Ba2CaRuO6(110) surface (space group Fm-3m), 8.8 Å film by DFT (PBEsol) (remark: not the ground state) -> D(E) averaged from about 0.2 eV below to about 0.2 eV above E_F 0.235 states/eV per atom, DOS spin polarization near E_F 77.03 %, maximum local spin moment 1.520 Bohr magnetons
Sc2MoSi2(100) surface (space group P4/mbm), 13.3 Å film by r2SCAN meta-GGA -> average nearest-neighbor distance ⟨d_NN⟩ 2.557 Å, film thickness t from the outermost nuclear positions 12.12 Å, minimum nearest-neighbour distance 2.414 Å
FeCo5Ni12 (space group Cmmm) by DFT (PBEsol) -> enthalpy of formation -0.02 eV/atom
Ag4Si(110) surface (space group P-421c), 7.7 Å film by DFT (PBEsol) -> average nearest-neighbor distance ⟨d_NN⟩ 2.592 Å, film thickness t from the outermost nuclear positions 6.002 Å, minimum nearest-neighbour distance 2.539 Å
Ru3Co4Rh (space group Pmm2) by BEEF-vdW (remark: doubtful: it includes the strain energy of another functional's geometry) -> enthalpy of formation 0.10 eV/atom
Ru4Co, film with its surfaces parallel to the (0001) planes, about 11 Å thick ({111} on the underlying cubic axes), with Cu for the outermost Ru by MS-B86bl -> D(E) averaged from about 0.2 eV below to about 0.2 eV above E_F 1.070 states/eV per atom, DOS spin polarization near E_F 3.80 %, maximum local spin moment 1.682 Bohr magnetons
ordered Mg0.5Cd0.5S(010) surface (space group Pmmn), 13.2 Å film by MS2 (remark: doubtful: it includes the strain energy of another functional's geometry) -> surface energy σ 0.43 J/m2
ScHfCoZn (space group P4mm) by r2SCAN meta-GGA -> D(E) averaged from about 0.2 eV below to about 0.2 eV above E_F 0.559 states/eV per atom, average electron speed at the Fermi level 3.509 10⁵ m/s, DOS spin polarization near E_F 14.55 %, maximum local spin moment 1.440 Bohr magnetons
Ti3TaN (space group Pm-3m) by HSEsol -> D(E) averaged from about 0.4 eV below to about 0.4 eV above E_F 0.409 states/eV per atom
ordered Sc0.4In0.4Ga0.2N(100) surface (space group C2/m), 9.2 Å film by HSE06 hybrid DFT (remark: doubtful) -> workfunction 5.24 eV
La3Pd6Zn2Al (space group P-3m1) by r2SCAN meta-GGA -> mean atomic volume 20.7 Å^3/atom
SrZn2P2 (space group I4/mmm) by HSE06 hybrid DFT -> calculated minimum direct energy gap 1.361 eV, directionally averaged hole effective mass (harmonic mean) 0.311 m₀; vs experiment: SrZn2P2 (P-3m1): smallest direct gap = 1.89 eV (powder, diffuse reflectance)
NaBiZr2O6 (space group R3), Pb substitutional on Bi, 1 in 4 by LMBJ -> net spin magnetisation per cell 1 Bohr magnetons, maximum local spin moment 0.274 Bohr magnetons
Cs2BaCd2Te4(010) surface (space group C2/m), 9.4 Å film by SCAN+rVV10 (remark: doubtful: it includes the strain energy of another functional's geometry) -> surface energy σ 0.43 J/m2
HfPtGe(10-10) surface (space group P-62m), 17.4 Å film by HISS -> workfunction 3.48 eV
TaFeTe2 (space group P3m1), isolated sheet, 2 layers by optB86b-vdW -> D(E) averaged from about 0.2 eV below to about 0.2 eV above E_F 0.524 states/eV per atom, DOS spin polarization near E_F -49.75 %, maximum local spin moment 0.895 Bohr magnetons
ordered NbWS0.5Te3.5 (space group P3m1), Cl substitutional on S, 1 in 4 by vdW-DF2 (remark: doubtful: it includes the strain energy of another functional's geometry) -> energy of substitution 0.56 eV
Sc5CoGa4(110) surface (space group P4/mmm), 9.1 Å film by DFT (PBEsol) -> calculated VBM–CBM gap 0.00 eV
MgHg3Te4 (space group R3m), (11-20) surface, 9.2 Å film by PBEsol+D3(BJ) -> calculated VBM–CBM gap 1.26 eV
BaSrMg4 (space group F-43m), neutral Sr interstitial, 24-atom cell, from the pure elements by SCAN+rVV10 (remark: doubtful: it includes the strain energy of another functional's geometry) -> ΔE_f 2.22 eV
IrCo(11-20) surface (space group P-6m2), 4.0 Å film by r2SCAN meta-GGA -> surface energy σ 2.79 J/m2
Co5NiCu2 (space group Pmm2), Fe substitutional on Co (next to 8 Co and 4 Cu), 1 in 20 by HISS -> D(E) averaged from about 0.4 eV below to about 0.4 eV above E_F 0.209 states/eV per atom, DOS spin polarization near E_F 1.61 %, net spin magnetisation per cell 42.84 Bohr magnetons, maximum local spin moment 3.391 Bohr magnetons
ordered Sc2Ga0.5Al0.5N(11-20) surface (space group P-6m2), 4.8 Å film by r2SCAN meta-GGA -> D(E) averaged from about 0.2 eV below to about 0.2 eV above E_F 0.638 states/eV per atom
Pt4NiCuAl9 (space group Cm), neutral Pt vacancy (site 1 of 4), 45-atom cell by AM05 -> D(E) averaged from about 0.4 eV below to about 0.4 eV above E_F 0.441 states/eV per atom